Task: estimate the PET-MAD-S 1.6 (machine-learned potential) result for villiaumite (NaF).
Answer: cell volume per atom 12 Å3/atom
Measurements on NaF (Fm-3m) find a volume of 12.49 Å³/atom (341 K, diffraction).

Q: What does DFT-PBEsol give for AlGaSc3N5 in I4mm, #107 (+1.5% equibiaxial strain in (001))?
A: The cell volume per atom is 11 Å3/atom.

Task: estimate the MACE-MPA-0 (machine-learned potential) result for Nb2ScYO8 in P2, #3 (+0.75% equibiaxial strain in (001)).
Answer: cell volume per atom 13 Å3/atom

Task: estimate the PET-OMAD-S (machine-learned potential) result for ordered In0.5Al0.5P in P-4m2, #115.
Answer: cell volume per atom 23 Å3/atom

Task: estimate the Stillinger-Weber (force field) result for zinc-blende ZnS in F-43m (+2.4% biaxial strain in the (001) plane).
Answer: cell volume per atom 20 Å3/atom
Experiment gives unstrained ZnS (F-43m) a volume of 20.51 Å³/atom (diffraction).

Task: estimate the optB88-vdW result for beta-BeLi2SiO4 (under uniaxial strain of +2.25% in the [010] direction).
Answer: cell volume per atom 9 Å3/atom
Measurements on unstrained BeLi2SiO4 (Pc) find a volume of 8.88 Å³/atom (diffraction).

Task: estimate the MACE-MPA-0 (machine-learned potential) result for In2CTe in R3m.
Answer: cell volume per atom 25 Å3/atom

Task: estimate the DFT-PBEsol result for ordered AlP0.5As0.5 in R3m, #160 (+2.25% equibiaxial strain in (11-20)).
Answer: cell volume per atom 22 Å3/atom

Q: What does DFT-PBEsol give for SnCuTi in P63mc, #186?
A: The cell volume per atom is 16 Å3/atom.

Task: estimate the DFT-PBEsol result for CaGe2 in P63mc (+1% biaxial strain in the (0001) plane).
Answer: cell volume per atom 23 Å3/atom

Task: estimate the DFT-PBE result for Ni3IrSi4 in Pm, #6.
Answer: cell volume per atom 13 Å3/atom

Task: estimate the DFT-PBEsol result for Pb3Zr3In2N2 in P-4m2.
Answer: cell volume per atom 22 Å3/atom

Task: estimate the DFT (LDA) result for ZrHfPb2O6 in P4/mmm, #123 (at 12 GPa).
Answer: cell volume per atom 13 Å3/atom

Task: estimate the PBE+D3(BJ) result for BiSbSeTe2 in Cm, #8 (+1% equibiaxial strain in (001)).
Answer: cell volume per atom 31 Å3/atom

Task: estimate the DFT-PBE result for WTaN2 in Pmm2, #25 (+0.75% equibiaxial strain in (001)).
Answer: cell volume per atom 11 Å3/atom

Task: estimate the SevenNet-0 (machine-learned potential) result for Pd6GeSi2 in P-62m, #189.
Answer: cell volume per atom 15 Å3/atom

Task: estimate the r2SCAN+D3(BJ) result for MoWS2Se2 in P3m1, #156 (-4.5% equibiaxial strain in (0001)).
Answer: cell volume per atom 18 Å3/atom

Q: What does DFT-PBEsol give for Zr3HfSi2Ge2 in Pm, #6?
A: The cell volume per atom is 18 Å3/atom.

Task: estimate the DFT-PBEsol result for Cu8O2SeS in F-43m, #216 (-3% equibiaxial strain in (001)).
Answer: cell volume per atom 16 Å3/atom

Task: estimate the SevenNet-0 (machine-learned potential) result for Zn2Mn3Cr3C2 in P-4m2, #115 (-0.75% equibiaxial strain in (110)).
Answer: cell volume per atom 11 Å3/atom

Task: estimate the PBE+U result for LaV3O9 in P21/m.
Answer: cell volume per atom 14 Å3/atom

Task: estimate the DFT-PBEsol result for Fe2CoNi in P4/mmm.
Answer: cell volume per atom 11 Å3/atom

Task: estimate the MACE-MPA-0 (machine-learned potential) result for CuO2 in Fd-3m, #227.
Answer: cell volume per atom 12 Å3/atom
When CuO2 (Fmmm) is measured, the volume is 18.93 Å³/atom (diffraction).

Task: estimate the DFT-PBEsol result for Sn6AgCuAu4 in P3m1, #156 (under uniaxial strain of +0.5% in the [0001] direction).
Answer: cell volume per atom 22 Å3/atom